Crystal, Symmetry, Case, expt., Method, Remark, Result
As1 P1 Rb2 V1, #71, at 3 GPa, -, DFT (LDA), -, calculated band gap 0.0 eV
Co3 Ga1 Ge1 Mn3, #99, +2% uniaxial strain along [001], -, rSCAN, -, density of states within about 0.2 eV of the Fermi level 0.777 states/eV per atom; spin polarisation near the Fermi level -25.51 %; largest spin moment on one atom 2.958 μB
potassium tritelluride, #62, -, -, rSCAN, "doubtful: the k-points may have missed a band edge, or a crossing of bands", calculated band gap 0.9 eV
Ru2 Si3 W1 Zr3, #38, -, -, MS2, -, density of states within about 0.2 eV of the Fermi level 0.355 states/eV per atom
Ga1 N2 Y1, #166, -, -, rev-vdW-DF2, -, calculated smallest direct gap 1.672 eV
barium manganite, #186, -, BaMnO3 (P63/mmc): volume = 13.54 Å³/atom (diffraction), DFT-PBEsol, -, volume 13 Å³ per atom
Co3 Ni2 Si10, #12, -1% uniaxial strain along [001], -, DFT-r2SCAN, -, "density of states within about 0.4 eV of the Fermi level 0.194 states/eV per atom; energy relative to the unstrained cell 1.272 meV/atom; uniaxial stress, positive in tension -3.176 GPa"
maricite-type MgAgVO4, -, -, -, PBE+U, -, largest spin moment on one atom 0.000 μB
Pb6 Se7 Zn1, #166, -, -, DFT (LDA), -, calculated band gap 0.0 eV
Mo4FeCoB4, P4/m, "+2% biaxial strain in the (110) plane, other dimensions held", -, DFT-PBE, -, "density of states within about 0.2 eV of the Fermi level 0.593 states/eV per atom; spin polarisation near the Fermi level -13.94 %; largest spin moment on one atom 1.920 μB; energy relative to the unstrained cell 16.83 meV/atom; mean in-plane stress, positive in tension 12.77 GPa"
Ru1 W1, #187, -, -, MACE-MPA-0 (machine-learned potential), without LO-TO splitting, highest zone-center phonon 103 cm⁻¹
bismuth-I, -, -, "volume = 35.07 Å³/atom (78 K, diffraction)", DFT-PBE, -, volume 37 Å³ per atom
cesium hexachlororhenate, #225, -, -, DFT-HSE06, -, magnetic moment 0.3 μB per atom
Al1 As1 Ga1 Sb1, #160, -, -, DFT-PBE, -, lowest optical phonon at the zone centre (negative if imaginary) 55.64 cm⁻¹
hexagonal zinc selenide, -, -1% biaxial strain in the (0001) plane, -, Stillinger-Weber (force field), -, "energy relative to the unstrained cell 1.579 meV/atom; mean in-plane stress, positive in tension -1.107 GPa"
As1 In2 P2 Sc1, #187, at 4.5 GPa, -, DFT-PBE, -, calculated band gap 0.0 eV